DFT results

With r2SCAN, we obtain for Ba2RhRuSi2 (P-4m2, No. 115) (remark: doubtful: it relaxed to a cell whose proportions differ from the given one's by over 8%) a cell volume per atom of 28.9 Å³ per atom.
With SG4, we obtain for HgTe5Zn4 (Imm2, No. 44) an effective mass of electrons of 0.06 m0.
With PBEsol, we obtain for wurtzite indium arsenide (P6_3mc, No. 186) (under uniaxial strain of -1.6% in the [0001] direction) a minimum optical phonon frequency ω_min at the Γ point (imaginary modes negative) of 36.15 cm⁻¹.
Calculations on Mo4TaW (Cmmm, No. 65) with r2SCAN-L yield a formation energy of -0.09 eV per atom.
With r2SCAN0, we obtain for K2RbErI6 (R3) a cell volume per atom of 48.9 Å³ per atom.
Calculations on La2OS2 (Ibam) with MACE-MPA-0 (machine-learned potential) yield a formation energy of -2.73 eV per atom.
With PBEsol, we obtain for Lu2Al2GaN5 (R-3m) a minimum optical phonon frequency ω_min at the Γ point (imaginary modes negative) of 58.51 cm⁻¹, an average electronic part of the relative permittivity of 8.017, a long-wavelength refractive index n_∞ averaged over polarisation directions of 2.831 and a birefringence n_∥ − n_⊥ relative to the optic axis of -0.059.
With DD-PBE0, we obtain for CaO3Pd (P6_322, No. 182) a calculated VBM–CBM gap of 3.61 eV.
With LDA, we obtain for BaSrOsH6 (F-43m) a bulk modulus B_0 of 53 GPa.
With r2SCAN, we obtain for Gd2S3-type Sc2O3 (Pnma) a minimum optical phonon frequency ω_min at the Γ point (imaginary modes negative) of 94.06 cm⁻¹, an average electronic part of the relative permittivity of 5.148 and a long-wavelength refractive index n_∞ averaged over polarisation directions of 2.269. Experiment gives Sc2O3 (Ia-3) an electronic permittivity of 3.96 (square of refractive index) and a refractive index of 1.9943 (single crystal, at 589.3 nm, small-prism refractometry).
With r2SCAN, we obtain for OsRuSb4 (P2/m, No. 10) a formation energy of -0.19 eV per atom.
With PET-MAD-S 1.6 (machine-learned potential), we obtain for Cs2I5Li3 (C2/m, No. 12) a minimum optical phonon frequency ω_min at the Γ point (imaginary modes negative) of 27.65 cm⁻¹.
Calculations on O4PtRu (Cmmm, No. 65) (2 GPa) with WC yield a density of states within about 0.2 eV of the Fermi energy of 0.626 states/eV per atom.
Calculations on In3PS3 (Cm, No. 8) with PBEsol yield a formation energy of -0.44 eV per atom.
Calculations on AgSe2Y (P-42_1m, No. 113) with r2SCAN yield an effective mass of electrons of 0.39 m0.
Calculations on HfO4V (I4_1md, No. 109) with PBEsol yield a net magnetic moment μ of 0.17 μB per atom.
With r2SCAN, we obtain for Br2F2K2Ni (C2/m, No. 12) a largest atomic spin magnetic moment of 1.631 μB.
Calculations on GeIrPt (F-43m, No. 216) with SCAN yield a density of states within about 0.2 eV of the Fermi energy of 0.298 states/eV per atom and an average electron speed at the Fermi level of 10.54 10⁵ m/s.
Calculations on Cd2HgMg2Te5 (R3m, No. 160) ((0001) biaxial strain, ε = -2.4%) with HSE06 yield a minimum optical phonon frequency ω_min at the Γ point (imaginary modes negative) of 19.04 cm⁻¹.
Calculations on HgMgSe3Zn (P3m1, No. 156) with HSE06 yield a cell volume per atom of 26.3 Å³ per atom.
Calculations on Ba3O7Ti2 (I4/mmm, No. 139) with optB86b-vdW+U yield an effective mass of electrons of 0.70 m0.
Calculations on ScSi4TaZr4 (P4/m, No. 83) with r2SCAN yield a density of states within about 0.2 eV of the Fermi energy of 0.741 states/eV per atom.
With r2SCAN, we obtain for Pb2S3SeSn2 (R-3m, No. 166) (under uniaxial strain of -3% in the [0001] direction) a strain energy per atom of 3.950 meV/atom and a uniaxial stress (tension positive) of -1.560 GPa.
Calculations on AgHg2InSe2Te2 (Fmm2, No. 42) with PBEsol yield a bulk modulus B_0 of 47 GPa.